DFT-r2SCAN run on rhombohedral MoSn3S8 in R-3m, #166, Al substituting for Sn, on 1 of 6 sublattice sites finished: lattice parameter a = 7.287 Å, length of lattice vector c = 17.55 Å, mean dopant–neighbour distance over the 6 closest atoms = 2.456 Å, ΔV_atom/V_atom = -2.429 %
DFT-PBEsol run on monoclinic WCrB8 in C2/m, #12, neutral B vacancy (site 2 of 4), 30-atom simulation cell finished: N(E) within ~0.4 eV of E_F = 0.245 states/eV per atom
DFT-PBEsol run on TaWGeSi3 in Amm2 finished: volume per atom = 14.3 Å³/atom
MACE-MPA-0 (machine-learned potential) run on RuIrCo in Imm2, (100) surface, 5.4 Å film finished: γ_surf = 2.61 J/m²
MACE-MPA-0 (machine-learned potential) run on cubic zinc telluride(1 1 0) slab, 10.9 Å thick film finished: γ_surf = 0.20 J/m² [expt.: surface energy = 0.56 J/m² ((110) face, fracture energy, fracture experiments)]
PET-MAD-S 1.6 (machine-learned potential) run on tetragonal Ti2PdZn in P4mm, #99, In substituting for Zn, on 1 of 8 sublattice sites finished: substitutional energy = 0.31 eV
HSE06@PBE run on monoclinic GaAlO3(0 0 1) slab in C2/m, #12, 22.0 Å thick film finished: computed E_g (direct) = 3.592 eV [expt.: GaAlO3 (alloy, R-3c): band gap = 6.45 eV (film, XPS energy-loss onset)]
DFT-PBE run on orthorhombic VWMoSi6 in Fmm2, #42 finished: lattice parameter a = 4.526 Å, b lattice parameter = 7.853 Å, length of lattice vector c = 13.56 Å
LAK run on hexagonal Hf5Ga3 in P63/mcm, #193, neutral antisite Hf on the Ga sublattice, 32-atom supercell, Ga-rich conditions (remark: doubtful: it includes the strain energy of another functional's geometry) finished: formation energy = 3.66 eV
DFT-PBE run on orthorhombic CoCuAl2(1 1 0) slab in Cmme, #67, 6.4 Å thick film finished: γ_surf = 1.53 J/m²
DFT-PBEsol run on orthorhombic SnSiO4(0 1 0) slab in Cmmm, #65, 9.7 Å thick film finished: mean nearest-neighbour distance = 1.853 Å, extent of the slab's atomic coordinates along the surface normal = 8.775 Å, minimum atomic pair distance r_min = 1.735 Å
DFT-PBE run on anatase-type SnO2 in I41/amd, neutral Li interstitial, 30-atom cell, O-rich (remark: doubtful) finished: formation energy = -2.06 eV